DFT results

GFN1-xTB (tight binding) run on MoSe4W (P-6m2), +2% equibiaxial strain in (0001) (remark: doubtful: it relaxed to a cell whose proportions differ from the given one's by over 8%) finished: calculated smallest direct gap = 1.103 eV [expt.: unstrained MoSe4W (alloy, P63/mmc): smallest direct gap 1.56 eV (optical absorption at room temperature)]
r2SCAN0 run on W2Mo2S7Se (Pm), -1.5% biaxial strain in the (001) plane finished: calculated smallest direct gap = 2.701 eV